Simulation summary

[r2SCAN] CrCuO2 (R-3m): D_calc = 5.66 g/cm3, signed distance to the hull of all other phases (positive above) = -47 meV per atom, E_coh = 5.03 eV atom⁻¹
[r2SCAN] CoGaSn (F-43m): K0 = 121 GPa
[r2SCAN+D4] GeSi4H2 (P-3m1), (10-10) surface: surface energy σ = 1.1 J/m2
[r2SCAN] Cl10Cr2F2KTl3V2 (01-1) (P1): surface energy σ = 0.3 J/m2
[r2SCAN] Pd22Se3 (C222): volume = 16 A^3/atom
[r2SCAN] Ga2O8Ti3 (R-3m): calculated electronic band gap = 0.0 eV
[r2SCAN] Mo10As7 (Pm), (101) surface: surface energy σ = 1.0 J/m2
[PBEsol] ZnTa2O6 (C2): volume = 12 A^3/atom [experiment: ZnTa2O6 (Pbcn): volume 11.32 Å³/atom (diffraction)]
[r2SCAN] BiFGe24O71Si11 (P1): calculated electronic band gap = 4.0 eV
[r2SCAN] Ba2Sr4La3W6N18 (Immm): formation energy from the elements = -1.2 eV atom⁻¹
[r2SCAN] S6TlV3 (Cm): volume = 23 A^3/atom
[r2SCAN+rVV10] H2SiCO (001) (Pnma): surface energy σ = 0.1 J/m2
[r2SCAN] BaGe2LaPd4Si2 (P4/mmm): D_calc = 7.47 g/cm3, signed distance to the hull of all other phases (positive above) = 33 meV per atom, E_coh = 4.75 eV atom⁻¹, density of states at the Fermi level = 0.52 per eV per atom
[r2SCAN+rVV10] NaSb2Sn2 (R-3m): net magnetization = 0.0 μB/atom
[r2SCAN] BiLi7Se2 (Ibam): D_calc = 3.74 g/cm3, signed distance to the hull of all other phases (positive above) = 43 meV per atom, E_coh = 2.90 eV atom⁻¹
[r2SCAN+D4] BiTe (P-3m1): calculated electronic band gap = 0.0 eV
[PBEsol] HfZr2Ge (P42/n), (130) surface: E_vac − EF = 3.7 eV
[r2SCAN+U] Ca4NiCo3Si8O24 (P1): net magnetization = 0.0 μB/atom
[r2SCAN] AlCu5Sr2Y2 (R3m): K0 = 43 GPa
[HSE06] Cu7Ge4InMn4Se16 (P1): net magnetization = 0.6 μB/atom
[r2SCAN+rVV10] Bi17CaMg18Na17Rh (Pmm2): formation energy from the elements = -0.5 eV atom⁻¹
[r2SCAN] Fe2Mn3 (01-15) (R-3m): E_ads(H) from r2SCAN = -0.70 eV
[r2SCAN+rVV10] I3InV (010) (Cmcm), against: Si: ionisation energy I at the semilocal level = 4.55 eV, electron affinity (semilocal DFT) = 3.20 eV
[r2SCAN+rVV10] Ga3Re2 (103) (I4/mmm) (remark: perhaps lowered by a distortion): surface energy σ = 1.6 J/m2